Calculated properties

Q: What does r²SCAN give for ordered MgGeAs1.5P0.5 (C2)?
A: The cell volume per atom is 24.0 Å³/atom.

Measurements on Al0.75Ga0.25N (alloy, wurtzite, P63mc) find a band gap of 5.25 eV (film, 300 K, deep-UV photoluminescence).
Q: What does N12-SX give for GaAl3N4 (R3m) (at 8 GPa)?
A: The theoretical minimum vertical band gap is 4.902 eV.

Q: What does HSE06 give for BaIrNiGa (R3m)?
A: The DOS within ~0.2 eV of EF is 0.440 states/eV per atom and the mean Fermi speed is 2.620 10⁵ m/s.

Task: estimate the r2SCAN+SOC result for Zr2AgAl (P4/mmm) (+0.5% uniaxial strain along [110]).
Answer: cell volume per atom 19.4 Å³/atom

Task: estimate the HISS result for Pd2InTi (P4/mmm) (remark: without LO-TO splitting).
Answer: ω_max(Γ) 245 1/cm

Task: estimate the r²SCAN result for ordered Hg0.25Zn0.75Se0.5Te0.5 (P3m1) (-1.5% uniaxial strain along [11-20]) (remark: without LO-TO splitting).
Answer: ω_max(Γ) 216 1/cm

Q: What does HSE06 give for RbMg4Sb3 (P4/mmm) (at 4 GPa)?
A: The lowest q = 0 optical phonon frequency ν_opt (minus sign if imaginary) is 65.03 1/cm.

Q: What does r2SCAN+D3(BJ)-ATM give for In4NSb2As (Pmm2)?
A: The formation energy is -0.04 eV per atom.

Q: What does PET-OMat-S (machine-learned potential) give for Cu2CdSnS2Te2 (Fmm2)?
A: The cell volume per atom is 26.1 Å³/atom.

Experimentally, unstrained WSe2 (P63/mmc) has a band gap of 1.2 eV (indirect).
Q: What does DD-RSH-CAM give for 2H-tungsten diselenide (-3% uniaxial strain along [0001], other dimensions held)?
A: The theoretical band gap Eg is 1.27 eV.

Q: What does r²SCAN give for TaNb2MoP4 (Pmm2)?
A: The formation energy is -0.98 eV per atom.

Q: What does LDA give for Sn2As2Te5 (P-3m1)?
A: The cell volume per atom is 28.5 Å³/atom.

Task: estimate the PBEsol result for Al2B4As3Sb3 (P3m1).
Answer: Debye temperature from elastic constants 435.9 K and harmonic average of the effective mass of holes over crystal directions 0.252 m0

In experiments on MgSiN2 (Pna21), the smallest direct gap is 6.35 eV (film, optical transmittance).
Task: estimate the HSE06 result for orthorhombic magnesium silicon nitride (Pna2_1) (-1.2% uniaxial strain along [100]).
Answer: theoretical minimum vertical band gap 6.037 eV

Q: What does r²SCAN give for Zr5Cd (Cmmm)?
A: The density is 6.957 g/cm³, the mean NN distance is 3.167 Å, the a-axis length is 4.492 Å, the unit-cell edge length b is 13.53 Å, the cell length c is 4.467 Å and the average of the 12 shortest interatomic distances from the Cd site is 3.171 Å.

Q: What does LDA give for AuAgSn (Imm2)?
A: The DOS within ~0.4 eV of EF is 0.331 states/eV per atom.